{"formula": "AlAs (aluminum arsenide)", "case": "-2.4% uniaxial strain along [110]", "measured": "unstrained AlAs (F-43m): electron mass = 0.35 m_e (density-of-states, approximate)", "xc": "AM05", "electron effective mass [electron masses]": 0.32}
{"formula": "CdTe (cadmium telluride)", "case": "-1% uniaxial strain along [111]", "measured": "unstrained CdTe (F-43m): band gap = 1.44 eV", "xc": "revPBE+D3(BJ)", "calculated smallest direct gap [eV]": 0.822}
{"formula": "BeZn2S3", "sg": "P3m1", "case": "+2% biaxial strain in the (10-10) plane", "xc": "PBEsol", "volume [Å³ per atom]": 18.0}
{"formula": "α-NiS", "sg": "P63/mmc", "case": "at 5 GPa", "xc": "PBEsol", "density of states within about 0.2 eV of the Fermi level [states/eV per atom]": 0.596, "mean Fermi velocity [10⁵ m/s]": 3.719, "Drude plasma energy (mean over directions) [eV]": 4.693, "Drude plasma energy (in the basal plane) [eV]": 4.052, "Drude plasma energy (along c) [eV]": 5.764, "resistivity times mean free path, ρλ (mean over directions) [10⁻¹⁶ Ω m²]": 10.58}
{"formula": "MgO", "sg": "Fm-3m", "measured": "volume = 9.35 Å³/atom (300 K, diffraction)", "xc": "LDA", "volume [Å³ per atom]": 9.2}
{"formula": "metacinnabar (mercury sulfide)", "measured": "HgS (F-43m): optical gap = 0.54 eV (film, absorption edge from transmission and reflection)", "xc": "HSE06", "calculated band gap [eV]": 0.29}
{"formula": "AgCuAl3", "sg": "P3m1", "xc": "SevenNet-l3i5 (machine-learned potential)", "volume [Å³ per atom]": 16.7}
{"formula": "WC-type zirconium monotelluride", "case": "+1.2% uniaxial strain along [0001]", "xc": "PET-OMAD-S (machine-learned potential)", "energy relative to the unstrained cell [meV/atom]": 1.520, "uniaxial stress, positive in tension [GPa]": 1.717}
{"formula": "LiGaGe", "sg": "F-43m", "xc": "PBEsol", "remark": "without LO-TO splitting", "highest zone-center phonon [cm⁻¹]": 312}
{"formula": "fluorite-type LuH2", "sg": "Fm-3m", "case": "+2.25% biaxial strain in the (001) plane, other dimensions held", "measured": "unstrained LuH2 (Fm-3m): highest zone-centre phonon = 1200 cm⁻¹ (powder, Raman spectroscopy)", "xc": "PBEsol", "remark": "without LO-TO splitting", "highest zone-center phonon [cm⁻¹]": 1156}
{"formula": "NiCuAl", "sg": "P3m1", "xc": "PBEsol", "bulk modulus [GPa]": 152}
{"formula": "WTaCSi", "sg": "Pmm2", "xc": "r²SCAN", "density of states within about 0.2 eV of the Fermi level [states/eV per atom]": 0.392, "mean Fermi velocity [10⁵ m/s]": 4.187, "Drude plasma energy (mean over directions) [eV]": 4.231, "resistivity times mean free path, ρλ (mean over directions) [10⁻¹⁶ Ω m²]": 15.15}